{"formula": "RbAlSe2", "sg": "R-3m, no. 166", "xc": "DFT-r2SCAN", "remark": "doubtful: two programs disagree under PBEsol", "electron effective mass [m_e]": 0.36}
{"formula": "CaAl2Cu4", "sg": "I4/mmm, no. 139", "xc": "DFT-HSE06", "calculated band gap [eV]": 0.00}
{"formula": "La4Mg3Ga", "sg": "R-3m, no. 166", "case": "+3% [1-100] uniaxial strain", "xc": "DFT (LDA)", "density of states within about 0.2 eV of the Fermi level [states/eV per atom]": 1.132}
{"formula": "AlB2PAs2", "sg": "Imm2", "case": "-1% uniaxial strain along [010]", "xc": "evGW0@r2SCAN", "calculated smallest direct gap [eV]": 2.115}
{"formula": "Ni3Sb", "sg": "I4/mmm, no. 139", "xc": "DFT-PBEsol", "elastic Debye temperature [K]": 354.4}
{"formula": "Ga2C", "sg": "P-3m1", "xc": "DFT-r2SCAN", "resistivity times mean free path, ρλ (in the basal plane) [10⁻¹⁶ Ω m²]": 15.91, "resistivity times mean free path, ρλ (along c) [10⁻¹⁶ Ω m²]": 12.85}
{"formula": "full-Heusler Co2FeSi", "case": "-2.4% [001] uniaxial strain", "xc": "OFR2", "magnetic moment [μB/atom]": 1.41, "observed": "unstrained Co2FeSi (Fm-3m): saturation moment per atom 1.468 μB"}
{"formula": "Rb4HFBr2", "sg": "P2/m", "xc": "DFT-r2SCAN", "formation energy [eV/atom]": -1.78}